| Compound | Space group | Case | Method | Average volume per atom [A^3/atom] | measured |
|---|---|---|---|---|---|
| YCuAs₂ | P4/nmm, #129 | no spin | r²SCAN | 18.7 | YCuAs2 (P4/nmm): volume = 18.67 Å³/atom (293 K, diffraction) |
| NaLi₂AlH₆ | P2₁/c, #14 | - | r²SCAN | 9.4 | - |
| HfNiAl | P6̄2m, #189 | - | r²SCAN | 15.4 | - |
| NaBa₂Cd₆ | I4₁/amd, #141 | - | r²SCAN | 28.9 | - |
| BaSrMn₂As₄ | Pmn2₁, #31 | - | r²SCAN | 24.6 | - |
| potassium chlorate(VII) | P6₂22, #180 | - | r²SCAN | 19.8 | KClO4 (Pnma): volume = 14.80 Å³/atom (120 K, diffraction) |
| LaBS₃ | Pna2₁, #33 | - | HSEsol | 20.4 | - |
| Rb2MnCl5 | Cmcm | - | r²SCAN+U+rVV10 | 28.5 | - |